DFT results

Q: What does PET-OMat-S (machine-learned potential) give for AlTaO4 (space group P2/c)?
A: The average lattice thermal conductivity at 300 K is 9.546 W/mK and the average κ_L at 300 K (isotopically pure) is 9.553 W/mK.
As measured, AlTaO4 (C2/m) has a thermal conductivity of 3.9 W/(m K) (polycrystal, 94.5% dense, 298 K, laser flash with DSC heat capacity).

Q: What does PET-MAD-S 1.6 (machine-learned potential) give for ordered Ba0.5Sr0.5Cl2 (space group P4/mmm) (periodic 1/1 multilayer)?
A: The average lattice thermal conductivity at 300 K is 1.915 W/mK, the κ_L perpendicular to c at 300 K is 2.064 W/mK, the κ_L,c(300 K) is 1.617 W/mK and the average κ_L at 300 K (isotopically pure) is 1.927 W/mK.

Q: What does PET-MAD-S 1.6 (machine-learned potential) give for HfO2 (space group Pca21)?
A: The average lattice thermal conductivity at 300 K is 11.36 W/mK and the average κ_L at 300 K (isotopically pure) is 11.40 W/mK.
In experiments on HfO2 (phase not stated), the thermal conductivity is 1.1 W/(m K) (298 K).

Task: estimate the PET-OMat-S (machine-learned potential) result for La2O2Te (space group I4/mmm) (+2.25% uniaxial strain along [110]).
Answer: average lattice thermal conductivity at 300 K 5.480 W/mK, κ_L perpendicular to c at 300 K 7.002 W/mK, κ_L,c(300 K) 2.437 W/mK and average κ_L at 300 K (isotopically pure) 5.607 W/mK

Q: What does PET-OMat-S (machine-learned potential) give for HfS2 (space group I4/m)?
A: The average lattice thermal conductivity at 300 K is 2.902 W/mK, the κ_L perpendicular to c at 300 K is 1.740 W/mK, the κ_L,c(300 K) is 5.227 W/mK and the average κ_L at 300 K (isotopically pure) is 2.910 W/mK.

Q: What does PET-OMat-S (machine-learned potential) give for Al2AsBP2 (space group I-4m2) (uniaxial strain ε = -1% along [100])?
A: The average lattice thermal conductivity at 300 K is 26.20 W/mK, the κ_L perpendicular to c at 300 K is 30.72 W/mK and the average κ_L at 300 K (isotopically pure) is 26.33 W/mK.

Task: estimate the PET-MAD-S 1.6 (machine-learned potential) result for OZn (space group P3m1).
Answer: average lattice thermal conductivity at 300 K 36.71 W/mK, κ_L perpendicular to c at 300 K 37.15 W/mK, κ_L,c(300 K) 35.84 W/mK and average κ_L at 300 K (isotopically pure) 41.08 W/mK
In the lab, OZn (P63mc) shows a thermal conductivity of 54 W/(m K) (300 K, handbook value) and a thermal conductivity of 54 W/(m K) (single crystal, along c, 300 K). In the lab, OZn (wurtzite, P63mc) shows a thermal conductivity of 60 W/(m K) (in the basal plane).

Task: estimate the GGA-PBEsol result for AlCuSe2 (space group P42/m) (remark: doubtful).
Answer: average lattice thermal conductivity at 300 K 1.032 W/mK, κ_L perpendicular to c at 300 K 0.624 W/mK, κ_L,c(300 K) 1.846 W/mK and average κ_L at 300 K (isotopically pure) 1.036 W/mK

Q: What does r2SCAN meta-GGA give for tetragonal LaO4V (space group I41/amd)?
A: The average lattice thermal conductivity at 300 K is 7.979 W/mK, the κ_L perpendicular to c at 300 K is 7.097 W/mK, the κ_L,c(300 K) is 9.743 W/mK and the average κ_L at 300 K (isotopically pure) is 7.986 W/mK.

Q: What does PET-OMat-S+D3(BJ) (machine-learned potential) give for FSSc (space group Pnma)?
A: The average lattice thermal conductivity at 300 K is 5.448 W/mK and the average κ_L at 300 K (isotopically pure) is 5.455 W/mK.

Task: estimate the GGA-PBEsol result for HgZn3Te4 (space group P3m1) (remark: doubtful: two programs disagree under PBEsol).
Answer: average lattice thermal conductivity at 300 K 2.696 W/mK, κ_L perpendicular to c at 300 K 3.207 W/mK, κ_L,c(300 K) 1.675 W/mK and average κ_L at 300 K (isotopically pure) 2.746 W/mK

Task: estimate the PET-OMat-S (machine-learned potential) result for Mg3Zn2O5 (space group I4/mmm).
Answer: average lattice thermal conductivity at 300 K 9.379 W/mK, κ_L perpendicular to c at 300 K 10.30 W/mK and average κ_L at 300 K (isotopically pure) 9.532 W/mK

Task: estimate the r2SCAN meta-GGA result for MgCdZnO3 (space group P3m1) (-0.5% biaxial strain in the (0001) plane).
Answer: average lattice thermal conductivity at 300 K 16.74 W/mK, κ_L perpendicular to c at 300 K 21.16 W/mK, κ_L,c(300 K) 7.897 W/mK and average κ_L at 300 K (isotopically pure) 17.87 W/mK

Q: What does r2SCAN meta-GGA give for CaLiN (space group P42/mmc)?
A: The average lattice thermal conductivity at 300 K is 11.28 W/mK, the κ_L perpendicular to c at 300 K is 12.18 W/mK, the κ_L,c(300 K) is 9.470 W/mK and the average κ_L at 300 K (isotopically pure) is 11.66 W/mK.

Task: estimate the PET-MAD-S 1.6 (machine-learned potential) result for ordered AlP0.8As0.2 (space group Imm2) (at 8 GPa).
Answer: average lattice thermal conductivity at 300 K 57.13 W/mK and average κ_L at 300 K (isotopically pure) 57.13 W/mK

Q: What does PET-OMAD-S (machine-learned potential) give for zinc-blende SiGe (space group F-43m) (+3.6% biaxial strain in the (111) plane)?
A: The average lattice thermal conductivity at 300 K is 75.27 W/mK, the κ_L perpendicular to c at 300 K is 72.12 W/mK, the κ_L,c(300 K) is 81.58 W/mK and the average κ_L at 300 K (isotopically pure) is 100.7 W/mK.

Q: What does r2SCAN meta-GGA give for ordered Sc0.4In0.2Al0.4N (space group R-3m) (remark: doubtful: the k-mesh, or the interpolation on it, may be too coarse)?
A: The average lattice thermal conductivity at 300 K is 10.24 W/mK, the κ_L,c(300 K) is 6.188 W/mK and the average κ_L at 300 K (isotopically pure) is 10.24 W/mK.

Q: What does PET-OMAD-S (machine-learned potential) give for MgTe (space group F-43m) (uniaxial strain ε = +2% along [110])?
A: The average lattice thermal conductivity at 300 K is 10.27 W/mK and the average κ_L at 300 K (isotopically pure) is 10.61 W/mK.

Task: estimate the r2SCAN meta-GGA result for As2Li4Zn (space group R-3m).
Answer: average lattice thermal conductivity at 300 K 4.239 W/mK, κ_L perpendicular to c at 300 K 4.499 W/mK, κ_L,c(300 K) 3.719 W/mK and average κ_L at 300 K (isotopically pure) 4.295 W/mK

Q: What does r2SCAN meta-GGA give for MgO (space group F-43m)?
A: The average lattice thermal conductivity at 300 K is 123.5 W/mK and the average κ_L at 300 K (isotopically pure) is 139.4 W/mK.
Experiment gives MgO (Fm-3m) a thermal conductivity of 37.7 W/(m K) (298 K).

Task: estimate the PET-OMat-S (machine-learned potential) result for ordered Ge2.5Si0.5N4 (space group F-43m) (+0.75% isotropic strain within the (111) plane).
Answer: average lattice thermal conductivity at 300 K 30.01 W/mK, κ_L perpendicular to c at 300 K 29.58 W/mK, κ_L,c(300 K) 30.87 W/mK and average κ_L at 300 K (isotopically pure) 31.55 W/mK

Task: estimate the r2SCAN meta-GGA result for Sn2SiC3 (space group Imm2).
Answer: average lattice thermal conductivity at 300 K 96.69 W/mK and average κ_L at 300 K (isotopically pure) 156.0 W/mK

Task: estimate the GGA-PBEsol result for Hf2SiGeO8 (space group I-4m2).
Answer: average lattice thermal conductivity at 300 K 12.51 W/mK, κ_L perpendicular to c at 300 K 12.42 W/mK, κ_L,c(300 K) 12.68 W/mK and average κ_L at 300 K (isotopically pure) 12.58 W/mK

Q: What does PET-MAD-S 1.6+D3(BJ) (machine-learned potential) give for As5B2Ga3 (space group Imm2)?
A: The average lattice thermal conductivity at 300 K is 37.28 W/mK and the average κ_L at 300 K (isotopically pure) is 38.28 W/mK.

Task: estimate the PET-OMat-S (machine-learned potential) result for GaAl3N4 (space group R-3m) (-1.5% uniaxial strain along [1-100]).
Answer: average lattice thermal conductivity at 300 K 16.44 W/mK, κ_L perpendicular to c at 300 K 20.03 W/mK, κ_L,c(300 K) 9.248 W/mK and average κ_L at 300 K (isotopically pure) 16.51 W/mK

Task: estimate the PET-OMAD-S (machine-learned potential) result for Al2As3B (space group P3m1) (uniaxial strain ε = +0.5% along [0001]).
Answer: average lattice thermal conductivity at 300 K 29.12 W/mK, κ_L perpendicular to c at 300 K 31.39 W/mK, κ_L,c(300 K) 24.58 W/mK and average κ_L at 300 K (isotopically pure) 29.29 W/mK

Q: What does PET-OMAD-S (machine-learned potential) give for Li2O (space group P42/mnm) (+2% isotropic strain within the (001) plane)?
A: The average lattice thermal conductivity at 300 K is 16.99 W/mK, the κ_L perpendicular to c at 300 K is 12.72 W/mK, the κ_L,c(300 K) is 25.52 W/mK and the average κ_L at 300 K (isotopically pure) is 17.49 W/mK.

Task: estimate the GGA-PBEsol result for ordered Mg0.5Zn0.5Te (space group P-4m2) (periodic 1/1 multilayer).
Answer: average lattice thermal conductivity at 300 K 9.937 W/mK, κ_L perpendicular to c at 300 K 10.76 W/mK, κ_L,c(300 K) 8.286 W/mK and average κ_L at 300 K (isotopically pure) 10.27 W/mK

Task: estimate the PET-OMat-S+D3(BJ) (machine-learned potential) result for AgAlSe4Sn (space group I-4).
Answer: average lattice thermal conductivity at 300 K 1.864 W/mK, κ_L perpendicular to c at 300 K 1.784 W/mK, κ_L,c(300 K) 2.024 W/mK and average κ_L at 300 K (isotopically pure) 1.881 W/mK

Task: estimate the PET-OMat-S+D3(BJ) (machine-learned potential) result for ordered Mg0.875Zn0.125O (space group R-3m).
Answer: average lattice thermal conductivity at 300 K 16.17 W/mK, κ_L perpendicular to c at 300 K 19.39 W/mK, κ_L,c(300 K) 9.738 W/mK and average κ_L at 300 K (isotopically pure) 17.20 W/mK

Q: What does r2SCAN meta-GGA give for cubic AlAs?
A: The average lattice thermal conductivity at 300 K is 101.5 W/mK and the average κ_L at 300 K (isotopically pure) is 101.5 W/mK.
Experimentally, it has a thermal conductivity of 84 W/(m K) (bulk, approximate value).

Q: What does r2SCAN meta-GGA give for Ba2LuO6V (space group Fm-3m)?
A: The average lattice thermal conductivity at 300 K is 5.637 W/mK and the average κ_L at 300 K (isotopically pure) is 5.648 W/mK.